First-principles data

At the PET-MAD-S 1.6 (machine-learned potential) level, rhombohedral BiInRb$_2$I$_6$ [R-3] (-2.4% biaxial strain in the (11-20) plane) shows an energy relative to the unstrained cell of -0.270 meV/atom and a mean in-plane stress, positive in tension of -0.382 GPa.
At the MACE-MPA-0+D3(BJ) (machine-learned potential) level, orthorhombic Cd$_3$PbSe$_3$Te [Pmm2] shows a volume of 33.1 Å³/atom.
At the r²SCAN level, Ruddlesden-Popper SnBa$_2$O$_4$ (+2% uniaxial strain along [110]) shows a volume of 16.6 Å³/atom. Experiment gives unstrained SnBa2O4 (I4/mmm) a volume of 16.17 Å³/atom (diffraction).
According to PBEsol, tetragonal Sc$_3$Cu$_3$SiSe$_8$ [P-4] (-2.4% biaxial strain in the (001) plane) (remark: without LO-TO splitting) has a highest zone-center phonon of 399 cm-1.
At the PBEsol+D3 level, RbKAgP [P21/m] shows a volume of 27.8 Å³/atom.
At the PBEsol level, BaFCl [P4/nmm] (on the lattice of EuFCl) shows a lowest optical phonon at the zone centre (negative if imaginary) of 85.96 cm⁻¹.
According to r²SCAN, rhombohedral Y$_2$SbTe [R-3m] has a volume of 29.7 Å³/atom.
According to PBEsol, rhombohedral ZnSiO$_3$ [R-3c] has a theoretical band gap of 2.40 eV.
At the PBEsol level, cubic SnInLaCa [F-43m] shows a density of states within about 0.2 eV of the Fermi level of 0.616 states/eV per atom, a mean Fermi velocity of 5.913 10⁵ m/s, a shear modulus (Hill average) of 19.35 GPa, a Young's modulus (Hill average) of 51.10 GPa, an elastic constant C11 of 56.23 GPa and an elastic constant C12 of 43.04 GPa.
According to MGGAC, cubic Mo$_2$W [Fd-3m] has a density of states within about 0.2 eV of the Fermi level of 1.151 states/eV per atom.
At the SevenNet-l3i5 (machine-learned potential) level, orthorhombic ZnMgGeO$_4$ [Imma] shows a transverse speed of sound in a polycrystal of 3.864 km/s and an elastic Debye temperature of 584.6 K.
According to r2SCAN+D3(BJ), monoclinic TiZr$_3$P$_2$S$_4$ [Pm] has a volume of 20.0 Å³/atom.
At the r2SCAN+rVV10 level, CoRh4Ti5 [P4/mmm] shows a volume of 14.3 Å³/atom.
At the HSE06 level, tetragonal CdSrSi [I-4m2] shows a volume of 26.9 Å³/atom.
At the SevenNet-l3i5+D3(BJ) (machine-learned potential) level, tetragonal LaOF shows a volume of 16.0 Å³/atom. In the lab, LaOF (P4/nmm) shows a volume of 16.32 Å³/atom (diffraction).
According to r²SCAN, hexagonal Rh [P6$_3$/mmc] (+1% biaxial strain in the (0001) plane) has a resistivity times mean free path, ρλ (in the basal plane) of 4.345 10⁻¹⁶ Ω m², a resistivity times mean free path, ρλ (along c) of 3.554 10⁻¹⁶ Ω m², an energy relative to the unstrained cell of 4.978 meV/atom and a mean in-plane stress, positive in tension of 5.309 GPa.